Simulation summary

Crystal  Space group  System  Theory  Remark  Result  experiment
triclinic C₁₈H₁₂N₄  P-1  -1.5% isotropic strain within the (001) plane  r²SCAN+rVV10  -  effective mass of electrons 1.60 m₀  -
tetragonal Al₁₂Pt₃Co  P4/mmm  -2.25% isotropic strain within the (001) plane  WC  -  electronic density of states near the Fermi level (within about 0.4 eV) 0.405 states/eV per atom  -
tetragonal InPt₉TiHf  I4/mmm  under 8 GPa  HSE  -  calculated electronic band gap 0.00 eV  -
orthorhombic MoZrSi  Pnma  -  LDA  -  electronic density of states near the Fermi level (within about 0.4 eV) 0.481 states/eV per atom  -
GaAlSe3  Cmc21  +1% uniaxial strain along [001]  DD-RSH-CAM  -  calculated minimum direct band gap 2.035 eV  -
Ti3MoAlCo  Amm2  -  GGA-PBEsol  -  total magnetic moment per atom 0.03 μ_B/atom  -
Pb2Zn3HgTe6  C2/m  -  r²SCAN  -  formation energy per atom -0.27 eV/atom  -
triclinic C₆H₁₂Se₂  P-1  under 1.5 GPa  r²SCAN+D3(BJ)-ATM  -  effective mass of electrons 2.28 m₀  -
y-Y₂Si₂O₇  -  +1% (010) biaxial strain, out-of-plane dimension fixed  r²SCAN  doubtful  hole effective mass m_h* harmonically averaged over directions 4.863 m₀  -
triclinic PdS₂Br₆  P-1  under 8 GPa  B1WC  -  calculated electronic band gap 1.50 eV  -
Co8Li3ZnGe4  I4/mmm  -  MACE-MPA-0 (machine-learned potential)  -  G_VRH 64.74 GPa; Young's modulus (Voigt–Reuss–Hill average) 164.0 GPa; elastic stiffness coefficient c11 184.2 GPa; elastic stiffness coefficient c12 118.8 GPa; elastic stiffness coefficient c13 78.06 GPa; elastic stiffness coefficient c33 154.3 GPa  -
double perovskite MoFeBa₂O₆  Fm-3m  -  r²SCAN  -  electronic density of states near the Fermi level (within about 0.2 eV) 0.182 states/eV per atom; spin polarization around the Fermi energy -100 %; maximum local spin moment 3.890 Bohr magnetons  ordered moment 4.1 μB (for Fe, 10 K, neutron powder diffraction)
HP-clinoenstatite MgSiO₃  -  shear strain of +5.4% between the [001] and [010] directions  r²SCAN  doubtful  hole effective mass m_h* harmonically averaged over directions 2.648 m₀  -
tetragonal GaBN₂  P-4m2  uniaxial strain ε = -1% along [110]  PET-MAD-S 1.6+D3(BJ) (machine-learned potential)  -  energy difference ΔE with respect to the unstrained lattice 0.848 meV atom⁻¹; uniaxial stress σ (positive in tension) -3.215 GPa  -
trigonal ZnCdSr₂O₂S₂  P3m1  -  MACE-MPA-0 (machine-learned potential)  -  formation energy per atom -1.83 eV/atom  -
chalcopyrite BeGeN₂  -  -  HSE  -  unit-cell parameter a 4.164 angstrom; lattice constant c 8.416 angstrom; density 4.990 g/cm^3; mean NN distance 1.790 angstrom  -